Calculated properties

Within r²SCAN, orthorhombic KCl9 [Cmmm, No. 65] is found to have an enthalpy of formation of -0.46 eV per atom.
Within r²SCAN, cubic FeCo4Ge3 [Im-3m, No. 229] is found to have a maximum on-site magnetic moment of 3.10 μ_B, a saturation magnetisation μ_0M_s of 0.99 T, an absolute DOS spin polarization at EF of 100 % and a magnetic energy difference ΔE = E_other − EFM (lowest-energy other order) of 167.8 meV per magnetic atom.
monoclinic Sr3PtCd5 [C2, No. 5] was studied in r²SCAN, where its mean atomic volume equals 27.4 Å^3/atom.
Within r2SCAN+rVV10, wurtzite magnesium telluride [P63mc, No. 186] is found to have an enthalpy of formation of -1.03 eV per atom. In the lab, MgTe (P63mc) shows a formation enthalpy of -209.2 kJ/mol (wurtzite, 298 K).
SrAgAs [P63/mmc] was studied in HSEsol, where its mean atomic volume equals 24.1 Å^3/atom. Experimentally, it has a volume of 24.55 Å³/atom (diffraction).
triclinic AgCuVF8 [P-1, No. 2] was studied in r2SCAN+U, where its volumetric mass density equals 4.17 g cm⁻³ and its formation energy ΔEcp relative to the most competing phases equals 56 meV per atom.
Within r²SCAN, Re3Fe [P63/mmc] is found to have a magnetic moment of 0.43 Bohr magnetons per atom.
Within HSE06, orthorhombic thallium cadmium triiodide [Cmcm, No. 63] is found to have a calculated bandgap of 2.85 eV.
Within r2SCAN+U, trigonal Ni2AsO6 [P312, No. 149] is found to have a magnetic moment of 0.33 Bohr magnetons per atom.
tetragonal LuTaOs2Si [P4/mbm, No. 127] was studied in PBE, where its volumetric mass density equals 15.05 g cm⁻³, its formation energy ΔEcp relative to the most competing phases equals 211 meV per atom, its atomisation energy per atom equals 7.06 eV per atom and its DOS(EF) equals 0.49 per eV per atom.
hexagonal V5Al3N [P63/mcm, No. 193] was studied in r²SCAN, where its mean atomic volume equals 13.0 Å^3/atom.
KSb2Se4 [P-1] was studied in r2SCAN+rVV10, where its enthalpy of formation equals -0.57 eV per atom.
Within r2SCAN+U, monoclinic Fe3F8 [C2/m, No. 12] is found to have a maximum on-site magnetic moment of 4.03 μ_B, a saturation magnetisation μ_0M_s of 0.49 T and a magnetic energy difference ΔE = E_other − EFM (lowest-energy other order) of -36 meV per magnetic atom.
Within PET-MAD corrected by r2SCAN, by classical dynamics at 300 K, CsAlTiO4 [F-43m] (temperature: 1200) is found to have an αL(300 K) from MD with a DFT-corrected MLIP of -3.3 ppm/°C.
Within r²SCAN, rhombohedral CdPdO3 [R-3, No. 148] is found to have an enthalpy of formation of -0.81 eV per atom.
Within r2SCAN+rVV10, triclinic K5As2O4(N3)3 [P1, No. 1] is found to have a volumetric mass density of 2.58 g cm⁻³, a formation energy ΔEcp relative to the most competing phases of 125 meV per atom and an atomisation energy per atom of 4.04 eV per atom.
Within a fit to the RPA's screening (on r2SCAN's bands), yttrium orthoaluminate perovskite is found to have a range-separation parameter of the model dielectric function of 1.49 Å⁻¹.
monoclinic lithium metaarsenate [C2/c, No. 15] was studied in HSE06, where its calculated bandgap equals 5.33 eV.
monoclinic GeSbAsTe [Pm, No. 6] was studied in vdW-DF3-opt2, where its volumetric mass density equals 6.22 g cm⁻³, its formation energy ΔEcp relative to the most competing phases equals 40 meV per atom and its DOS(EF) equals 0.02 per eV per atom.
hexagonal EuAuSb [P63/mmc, No. 194] was studied in PBE, where its calculated bandgap equals 0.00 eV. Experiment gives EuAuSb (P63/mmc) a band gap of 0 eV (metallic, no gap).
CsMgSb [P63/mmc] was studied in HSE06, where its calculated lowest direct bandgap equals 1.46 eV.
tetragonal CaRuCuAs2 [P4/nmm, No. 129] was studied in r2SCAN+rVV10, where its calculated bandgap equals 0.00 eV.
CaMoF6 [P-1] was studied in r2SCAN+U, where its mean atomic volume equals 17.1 Å^3/atom.
tetragonal potassium trichloride [P4/nmm, No. 129] was studied in HSE06, where its calculated lowest direct bandgap equals 3.64 eV.